First-principles data

Calculations on RbK4AuBi2 in R-3m with r2SCAN+D3(BJ) (remark: doubtful: it includes the strain energy of another functional's geometry) yield a formation enthalpy of -0.54 eV/atom.
With WC, we obtain for AgCuIn<sub>2</sub> intermetallic in Amm2, #38 (remark: doubtful) an average electron speed at the Fermi level of 11.35 10⁵ m/s.
Calculations on MgSeF in C2/m, #12 with SevenNet-0 (machine-learned potential) yield a min. optical phonon freq. at Γ (imag. as negative) of 22.02 cm⁻¹.
Calculations on LaMo2Si2C in P4/mmm with rVV10 yield a formation enthalpy of -0.43 eV/atom.
With DFT (PBEsol), we obtain for NaCd<sub>2</sub>ScSe<sub>3</sub>S in Cm, #8 a total (electronic + ionic) dielectric constant of 9.3.
With r2SCAN meta-GGA, we obtain for the sodium copper sulfide NaCuS in P6<sub>3</sub>/mmc, #194 a V/N of 17.7 Å^3/atom.
Calculations on the cesium niobium oxide CsNbO<sub>3</sub> in P4mm, #99 with r2SCAN meta-GGA yield a V/N of 18.1 Å^3/atom. Experiment gives CsNbO3 (P21/c) a volume of 18.67 Å³/atom (diffraction).
Calculations on LaNiO2 in P4/mmm (-2.4% biaxial strain in the (001) plane) with DFT-LDA yield a computed electronic band gap of 0.00 eV.
Calculations on NbRhCo<sub>2</sub>Ni<sub>2</sub> intermetallic in Imm2, #44 with r2SCAN+rVV10 yield a net magnetic moment μ of 0.73 μ_B/atom.
Calculations on GaAl<sub>2</sub>P<sub>2</sub>As in P3m1, #156 (at 2 GPa) with DFT (PBEsol) yield a min. optical phonon freq. at Γ (imag. as negative) of 64.15 cm⁻¹, a mean κ<sub>lat</sub> (T = 300 K) of 38.94 W/(m·K), a phonon thermal conductivity κ<sub>ph</sub> in the plane normal to c at 300 K of 43.07 W/(m·K), a κ<sub>ph</sub> ∥ c at 300 K of 30.69 W/(m·K) and a lattice thermal conductivity (κ<sub>xx</sub> + κ<sub>yy</sub> + κ<sub>zz</sub>)/3 at 300 K with one isotope per element of 39.48 W/(m·K).
With WC, we obtain for GaAl<sub>2</sub>BAs<sub>4</sub> in Amm2, #38 a V/N of 20.4 Å^3/atom.
Calculations on Zn<sub>2</sub>Ge<sub>2</sub>P<sub>3</sub>Bi in C2, #5 with r2SCAN meta-GGA yield a min. optical phonon freq. at Γ (imag. as negative) of 68.84 cm⁻¹.
With r2SCAN meta-GGA, we obtain for the magnesium tantalum nitride Mg<sub>2</sub>TaN<sub>3</sub> in C2/c, #15 a min. optical phonon freq. at Γ (imag. as negative) of 118.5 cm⁻¹, a mean κ<sub>lat</sub> (T = 300 K) of 22.75 W/(m·K) and a lattice thermal conductivity (κ<sub>xx</sub> + κ<sub>yy</sub> + κ<sub>zz</sub>)/3 at 300 K with one isotope per element of 22.94 W/(m·K).
Calculations on Ba<sub>2</sub>GeO<sub>4</sub> in I4/mmm, #139 (+1% uniaxial strain along [001]) with rigid-ion Morse (force field) yield an E<sub>strain</sub> of 0.643 meV per atom and an axial stress under uniaxial loading (tensile positive) of 1.396 GPa.
Calculations on Pb2Fe2OS2F2 in I4/mmm with DFT-LDA yield a net magnetic moment μ of 0.88 μ_B/atom.
Calculations on LiNi<sub>7</sub> intermetallic in Fm-3m, #225 with PET-OMat-S (machine-learned potential) (remark: without LO-TO splitting) yield a highest Γ-point phonon frequency of 477 cm⁻¹.
With r2SCAN meta-GGA, we obtain for the tantalum molybdenum arsenide TaMoAs<sub>2</sub> in Imm2, #44 (+1% biaxial strain in the (100) plane) a largest As–ligand distance in the first coordination shell of 2.621 Å and a strain component in the direction normal to (100) of -0.791 %.
Calculations on AuAsS<sub>2</sub> in Pm, #6 with HSE06+D3 yield a min. optical phonon freq. at Γ (imag. as negative) of 82.92 cm⁻¹.
With r2SCAN meta-GGA, we obtain for FePd<sub>2</sub>Cu intermetallic in P4/mmm, #123 (+1.5% uniaxial strain along [001]) a net magnetic moment μ of 0.94 μ_B/atom.
Calculations on the strontium calcium silver sulfide SrCaAg<sub>4</sub>S<sub>4</sub> in C2/m, #12 with DFT (PBEsol) yield a S-wave velocity of the polycrystalline material of 2.266 km/s and a Debye temperature from elastic wave velocities of 275.6 K.
With PET-MAD-S 1.6 (machine-learned potential), we obtain for Ba<sub>6</sub>NaCd<sub>2</sub>In<sub>3</sub> intermetallic in Immm, #71 a shear modulus (VRH average) of 13.16 GPa, a Young's modulus E in the Hill approximation of 33.06 GPa, an ω<sub>max</sub>(Γ) of the simulation cell of 129.1 cm⁻¹, a ΔH<sub>mix</sub> relative to Ba<sub>2</sub>CdIn (Fm-3m) and Ba<sub>2</sub>NaIn (Fm-3m) of -3.186 meV per atom, a Voigt-Reuss-Hill Poisson ratio ν<sub>VRH</sub> of 0.256 and a v<sub>L</sub> (polycrystal) of 2.833 km/s.
With DFT (PBEsol), we obtain for the magnesium copper tin selenide MgCu<sub>2</sub>SnSe<sub>4</sub> in P-42m, #111 (remark: without LO-TO splitting) a highest Γ-point phonon frequency of 303 cm⁻¹.
Calculations on AlPOSe<sub>3</sub> in P1, #1 with MACE-MPA-0+D3(BJ) (machine-learned potential) yield a V/N of 23.2 Å^3/atom.
Calculations on In<sub>2</sub>BiSbS<sub>4</sub> in P2/m, #10 with HSE06 hybrid DFT yield a V/N of 26.0 Å^3/atom.
Calculations on fluorite CaF<sub>2</sub> (+1% uniaxial strain along [110]) with r2SCAN+D4 yield a total (electronic + ionic) dielectric constant of 7.2. In experiments on unstrained CaF2 (Fm-3m), the static permittivity is 6.64 (303 K).
Calculations on CaCu2In in Fm-3m with PET-OMAD-S (machine-learned potential) (remark: without LO-TO splitting) yield a highest Γ-point phonon frequency of 231 cm⁻¹.
With r2SCAN meta-GGA, we obtain for MoTiCN in R3m, #160 (at 7.5 GPa) (remark: without LO-TO splitting) a highest Γ-point phonon frequency of 701 cm⁻¹.
With MS-PBEl, we obtain for ordered MgTe<sub>0.5</sub>Se<sub>0.5</sub> in P4/mmm, #123 (3 + 3 superlattice) a formation enthalpy of -1.03 eV/atom.
Calculations on NiAs-type BaO in P6<sub>3</sub>/mmc, #194 with HSE06 hybrid DFT yield a computed electronic band gap of 3.76 eV. Experimentally, BaO (NaCl structure, Fm-3m) has a band gap of 3.98 eV (2 K, direct, at X).
Calculations on the scandium palladium copper germanide ScPdCuGe<sub>2</sub> in I-4m2, #119 with SevenNet-l3i5 (machine-learned potential) yield a compression modulus of 111 GPa.
Calculations on the copper zinc iodide Cu<sub>2</sub>ZnI<sub>4</sub> in I-42m, #121 with PET-MAD-S 1.6 (machine-learned potential) yield a compression modulus of 24 GPa.
With PET-OMat-S (machine-learned potential), we obtain for CaZnLaAg intermetallic in P4mm, #99 an elastic stiffness constant C<sub>44</sub> of 22.82 GPa, a Voigt-Reuss-Hill Poisson ratio ν<sub>VRH</sub> of 0.273, a v<sub>L</sub> (polycrystal) of 3.383 km/s, a S-wave velocity of the polycrystalline material of 1.891 km/s and a Debye temperature from elastic wave velocities of 210.0 K.